## Sb2S3 (antimony trisulfide), two-dimensional crystal, in-plane uniaxial ε = +2%, ⊥ shortest lattice translation
r2SCAN results
me*: 0.22 m_0

## Mg4V2O9 in P-3c1
PBE+U results
magnetic moment: 0.00 Bohr magnetons per atom

## CIn3Ni9 in P4/mmm, #123
MACE-MPA-0 (machine-learned potential) results
remark: without LO-TO splitting
highest phonon wavenumber at q = 0 (without LO–TO splitting): 517 cm^-1

## BaHf2O6Pb in P4/mmm, #123, under 5 GPa
LDA results
remark: doubtful
me*: 0.82 m_0

## CoTi in P4/nmm, #129
r2SCAN+rVV10 results
DOS within ~0.2 eV of EF: 0.629 states/eV per atom
mean magnitude of the group velocity on the Fermi surface: 2.900 10⁵ m/s
spin polarization near the Fermi level: -25.26 %
largest on-site spin moment: 1.702 μB

## CdI2-type platinum diselenide, under uniaxial strain of -1.2% in the [1-100] direction
LDA results
cell volume per atom: 20.0 Å^3/atom
measured: unstrained PtSe2 (P-3m1): volume 20.18 Å³/atom (diffraction)

## AlIn2N4Sc in Cm, #8, under uniaxial strain of +1% in the [100] direction
PBE results
me*: 0.18 m_0

## AlN5Sc2Y2 in I4mm, #107
PBEsol results
remark: doubtful: the gap is so narrow that the bands may be crossed or inverted
calculated lowest direct band-gap energy E_dir: 0.049 eV

## CaGa2Se4 (calcium selenogallate) in I-4, #82
PET-OMAD-S (machine-learned potential) results
softest optical mode frequency at q = 0 (negative if unstable): 72.50 cm^-1

## Mn2Ni9Pt in P4/mmm, #123
PBEsol results
ΔHf: -0.07 eV atom⁻¹

## Ni2PdIn3 in Cmmm
r2SCAN results
first-shell Pd bond distance (max.): 2.751 Å

## La3Pt3As4 in I-43d
AM05 results
remark: doubtful: it includes the strain energy of another functional's geometry
ΔHf: -1.02 eV atom⁻¹

## Mo2SSe2Te in P3m1, +0.5% biaxial strain in the (0001) plane
PBE0@PBE results
calculated lowest direct band-gap energy E_dir: 1.925 eV

## S2Se2TeZn5 in I-4m2, #119
PBEsol results
me*: 0.11 m_0

## CoRu7 in P4/mmm, #123, under uniaxial strain of -0.8% in the [001] direction
PBE results
DOS within ~0.2 eV of EF: 1.121 states/eV per atom

## Cd3Hg3Zn2Se8 in Cmm2, +2.4% biaxial strain in the (001) plane, other dimensions held
Stillinger-Weber (force field) results
softest optical mode frequency at q = 0 (negative if unstable): 53.22 cm^-1